compound  space group  case  method  remark  result  observed
Sc2Pt3CuSi4  P-4m2  -  r²SCAN  -  lattice constant a 3.889 Å; lattice constant c 10.49 Å  -
tetragonal SZr  P4/nmm  Ir substituting for Zr (Ir_Zr), 1 out of 16  r²SCAN  doubtful: the cells may differ in a second way, such as a distortion that only some of them made, so their differences needn't come from the stated change  lattice constant a 3.622 Å; lattice constant c 5.605 Å; mean distance from the doped site to its 6 nearest neighbours 2.668 Å; change in volume per atom 2.131 %  -
tetragonal AuCuGe2La  I-4m2  -  r²SCAN  -  lattice constant a 4.317 Å; lattice constant c 10.48 Å  -
rhombohedral KScSe2  R-3m  -  HSE  -  lattice constant a 3.993 Å; lattice constant c 22.74 Å; density 3.839 g/cm³; mean distance to the nearest neighbour 2.870 Å; shortest distance between two atoms 2.738 Å  -
triclinic Al2AsGaN2  P1  -  r²SCAN  -  lattice constant a 3.399 Å; lattice constant b 5.562 Å; lattice constant c 9.197 Å  -
monoclinic O8W3  P2/c  Mo substituting for W (Mo_W) (site 1 of 2), 1 out of 12  r²SCAN  -  lattice constant a 4.946 Å; lattice constant b 5.831 Å; lattice constant c 10.54 Å; mean distance from the doped site to its 6 nearest neighbours 2.059 Å; change in volume per atom 0.429 %  -
rock-salt HfN  Fm-3m  Lu substituting for Hf, 1 in 27  r²SCAN  -  lattice constant a 4.531 Å; mean distance from the doped site to its 6 nearest neighbours 2.302 Å; change in volume per atom 0.407 %  -
trigonal C4NbTa6V  P3m1  W substituting for vanadium (W_V), 1 out of 4  GGA-PBEsol  -  lattice constant a 3.080 Å; lattice constant c 19.49 Å; mean distance from the doped site to its 3 nearest neighbours 2.114 Å; change in volume per atom 0.343 %  -
orthorhombic CaO5V2  Pmmn  -  HSE  not the ground state  lattice constant a 3.570 Å; lattice constant b 11.31 Å; lattice constant c 5.031 Å  a = 3.6 Å (X-ray diffraction, on the paper's own axes)
hexagonal BaO9Si4  P-6c2  Mn substituting for Si (Mn_Si) (6-fold site), 1 out of 8  r²SCAN  -  lattice constant a 6.546 Å; lattice constant c 9.506 Å; mean distance from the doped site to its 6 nearest neighbours 1.880 Å; change in volume per atom 2.474 %  -
NaAlPb2O6  R3  Li substituting for Na, 1 in 4  r²SCAN  -  lattice constant a 5.377 Å; lattice constant c 14.42 Å; mean distance from the doped site to its 6 nearest neighbours 2.287 Å; change in volume per atom -1.393 %  -
W2V2S5Se3  P3m1  P substituting for S (site 1 of 5), 6.67% P  r2SCAN+D3(BJ)  -  lattice constant a 3.242 Å; lattice constant c 24.75 Å; mean distance from the doped site to its 3 nearest neighbours 2.268 Å; change in volume per atom 0.509 %  -